{"compound": "Ni2PbSc2", "space_group": "No. 71", "method": "DFT (PBEsol)", "density of states within about 0.2 eV of the Fermi level [states/eV per atom]": 0.609, "shear modulus (Hill average) [GPa]": 25.18, "Young's modulus (Hill average) [GPa]": 70.05, "Poisson's ratio (Hill average)": 0.391, "longitudinal speed of sound in a polycrystal [km/s]": 4.200, "transverse speed of sound in a polycrystal [km/s]": 1.776}
{"compound": "full-Heusler Fe2MnSi", "system": "+1.5% strain applied along the [001] axis", "measured": "unstrained Fe2MnSi (L21, Fm-3m): saturation moment per atom = 0.44 μB (spontaneous magnetisation at 4.2 or 5 K)", "method": "DFT (PBEsol)", "magnetic moment [μB per atom]": 0.8}
{"compound": "Sc2ZnAl", "space_group": "P4/mmm", "system": "+1% biaxial strain in the (110) plane", "method": "hybrid DFT (HSE06)", "theoretical band gap [eV]": 0.0}
{"compound": "HfTiSi", "space_group": "I4/mmm", "method": "DFT (PBEsol)", "density of states within about 0.2 eV of the Fermi level [states/eV per atom]": 0.845, "shear modulus (Hill average) [GPa]": 71.86, "Young's modulus (Hill average) [GPa]": 185.0, "elastic constant C11 [GPa]": 188.2, "elastic constant C12 [GPa]": 143.0, "elastic constant C13 [GPa]": 83.85}
{"compound": "IrNbTaV", "space_group": "No. 216", "method": "DFT (PBEsol)", "bulk modulus [GPa]": 248}
{"compound": "AlB2N2P", "space_group": "No. 119", "system": "+3% axial strain along [001] at fixed cross-section", "method": "DFT (r2SCAN)", "mean distance to the nearest neighbour [Å]": 1.790, "shortest distance from B to its first shell of neighbours [Å]": 1.734, "longest distance from B to its first shell of neighbours [Å]": 1.923}
{"compound": "VCr2SiC4", "space_group": "P3m1", "method": "DFT (PBEsol)", "elastic constant C33 [GPa]": 268.9, "elastic constant C44 [GPa]": 63.59, "Poisson's ratio (Hill average)": 0.363, "longitudinal speed of sound in a polycrystal [km/s]": 8.185, "transverse speed of sound in a polycrystal [km/s]": 3.799, "elastic Debye temperature [K]": 586.3}
{"compound": "Ba4Ge4MgZn3", "space_group": "No. 121", "method": "MS2", "density of states within about 0.4 eV of the Fermi level [states/eV per atom]": 0.187}
{"compound": "cubic magnesium dioxide", "system": "+3% axial strain along [001] at fixed cross-section", "measured": "MgO2 (Pa-3): optical gap = 4.41 eV (nanostructure, UV-Vis absorption)", "method": "DD-r2SCANH", "theoretical smallest direct gap [eV]": 8.904}
{"compound": "Pd6SeTe3", "space_group": "No. 146", "method": "DFT (PBEsol)", "longitudinal speed of sound in a polycrystal [km/s]": 3.963, "transverse speed of sound in a polycrystal [km/s]": 1.929, "elastic Debye temperature [K]": 237.0}
{"compound": "Al2MoPt3", "space_group": "No. 123", "system": "lattice parameters set to MoRu3Al2 values", "method": "hybrid DFT (HSE06)", "lowest optical phonon at the zone centre (negative if imaginary) [cm⁻¹]": 89.09}
{"compound": "NaLi2AcP2", "space_group": "P-3m1", "system": "-4.5% biaxial strain in the (0001) plane", "method": "hybrid DFT (HSE06)", "theoretical smallest direct gap [eV]": 1.592}
{"compound": "D03 LaMg3", "measured": "volume = 26.29 Å³/atom (diffraction)", "method": "DFT (r2SCAN)", "volume [Å³ per atom]": 26}
{"compound": "HfV2In4", "space_group": "I4/mmm", "method": "PET-OMat-S (machine-learned potential)", "formation energy [eV per atom]": 0.2}
{"compound": "IrRbS2", "space_group": "No. 164", "method": "PET-MAD-S 1.6 (machine-learned potential)", "lowest optical phonon at the zone centre (negative if imaginary) [cm⁻¹]": 70.03}
{"compound": "CuHg2InS4", "space_group": "No. 8", "method": "MACE-MPA-0 (machine-learned potential)", "lowest optical phonon at the zone centre (negative if imaginary) [cm⁻¹]": 27.17}